DFT results

Compound & Space group & Case & experiment & Method & Remark & Result \\
\hline
Si & C2/m & +3.6% uniaxial strain along [100] & - & PET-MAD-S 1.6 (machine-learned potential) & - & strain energy 10.07 meV atom⁻¹; σ (uniaxial, tension positive) 4.242 GPa \\
beta-silicon nitride & - & P63 starting geometry & highest zone-centre phonon = 1045 cm⁻¹ (beta, ceramic, 300 K, micro-Raman) & PBEsol & without LO-TO splitting & maximum zone-center phonon frequency (no LO-TO splitting) 1043 cm⁻¹ \\
CuGaOS & P3m1, No. 156 & - & - & PBE & - & ΔHf -0.7 eV atom⁻¹ \\
vacancy-ordered double perovskite cesium chloroplatinate & Fm-3m, No. 225 & - & - & PBEsol & - & Hill-averaged shear modulus GH 6.92 GPa; polycrystalline Young's modulus (Hill) 17.41 GPa; single-crystal elastic constant C11 19.39 GPa; single-crystal elastic constant C12 8.34 GPa; single-crystal elastic constant C44 8.04 GPa \\
TiNi (nickel titanium) & P4/nmm, No. 129 & under biaxial strain of +3% in the (001) plane & - & PBEsol & - & DOS at the Fermi level 1.393 states/eV per atom; avg. Fermi velocity vF 2.008 10⁵ m/s; strain energy 16.52 meV atom⁻¹; average in-plane stress (tensile positive) 6.387 GPa \\
GeSnO4 & P21 & - & - & r2SCAN & doubtful: it includes the strain energy of another functional's geometry & ΔHf -1.6 eV atom⁻¹ \\
KLaHfNbO6 & F-43m, No. 216 & - & - & r2SCAN & - & electronic density of states near the Fermi level (within about 0.2 eV) 0.262 states/eV per atom \\
Fe2CoNi & P4/mmm & - & - & PET-OMat-S (machine-learned potential) & doubtful: it relaxed to a cell whose proportions differ from the given one's by over 8% & single-crystal elastic constant C44 117.7 GPa; polycrystalline Poisson's ratio ν (Hill average) 0.333; polycrystalline P-wave velocity 5.484 km/s; transverse acoustic velocity vT in polycrystalline form 2.745 km/s; Debye temperature from elastic constants 407.6 K \\